Calculated properties

According to HSE12, InCu2Sn4 (space group R-3m) (ε_biax = +1% in the (11-20) plane) has a calculated E_gap of 0.0 eV. According to HSE06, Ba3Sr5Pb16 (space group Pm) (on the lattice of Ba3Sr5Sn16) has a calculated E_gap of 0.0 eV. At the PBEsol+DMFT level, Nb2Te (space group P4/nmm) shows a calculated E_gap of 0.0 eV. According to DD-r2SCANH, MgBe4SSe4 (space group I-4m2) has a calculated E_gap of 4.1 eV. Measurements on PdSeO3 (P21/m) find an optical gap of 2.71 eV (nanostructure, 2 layers, UV-vis absorption). According to HSE06, palladium selenite (space group P2_1/m) (ε_biax = -2.4% in the (001) plane) has a calculated E_gap of 2.6 eV. At the PBE0-1/3 level, ZrGe2C3 (space group Imm2) shows a calculated E_gap of 2.8 eV. According to HSE12s, Sc2Pd2LiAu (space group Amm2) has a calculated E_gap of 0.0 eV. According to RS-DDH, CsRbLi2Hg2Te4 (space group Cmm2) has a calculated E_gap of 2.8 eV. At the HSE06 level, LaSc2Ga2N5 (space group R-3m) (same cell size and shape as YSc2Ga2N5) shows a calculated E_gap of 1.0 eV. At the OFR2 level, SrSnSeTe (space group Pmm2) shows a calculated E_gap of 0.4 eV. At the r2SCAN level, GdTeSe2O (space group P4/nmm) shows a calculated E_gap of 0.0 eV. According to PBEsol+SOC, NiCu (space group I4_1/amd) (same cell size and shape as AuCu) has a calculated E_gap of 0.0 eV. At the LDA (VWN)+SOC level, Ca2AuSb (space group Fm-3m) (remark: doubtful: the gap is so narrow that the bands may be crossed or inverted) shows a calculated E_gap of 0.0 eV. At the PBEsol level, In2Ga4NP4As (space group P1) shows a calculated E_gap of 0.2 eV. At the r2SCAN level, AuPt2Sn (space group P4/mmm) shows a calculated E_gap of 0.0 eV. At the LDA level, MgAg2Al2 (space group C2/m) (at 3 gigapascals) shows a calculated E_gap of 0.0 eV. At the PBEsol level, ordered MgSe0.5Te0.5 (space group R3m) (ε_biax = -1.2% in the (0001) plane) shows a calculated E_gap of 1.6 eV. According to r2SCAN, In2Ga3AlAs6 (space group P3m1) has a calculated E_gap of 0.5 eV. According to HSE06, Sc3Pd2Zn (space group P4/mmm) has a calculated E_gap of 0.0 eV. According to HSE06, stannite Cu2CdSiTe4 has a calculated E_gap of 1.3 eV. At the HSE06 level, Zn3S2Se (space group I-4m2) shows a calculated E_gap of 3.0 eV. According to r2SCAN, InGaSc2N4 (space group R3m) has a calculated E_gap of 1.7 eV. At the WC level, Pb6CdSe7 (space group I4/mmm) shows a calculated E_gap of 0.4 eV. At the r2SCAN level, ordered Mo0.75W0.25Se3 (space group R-3) shows a calculated E_gap of 0.0 eV.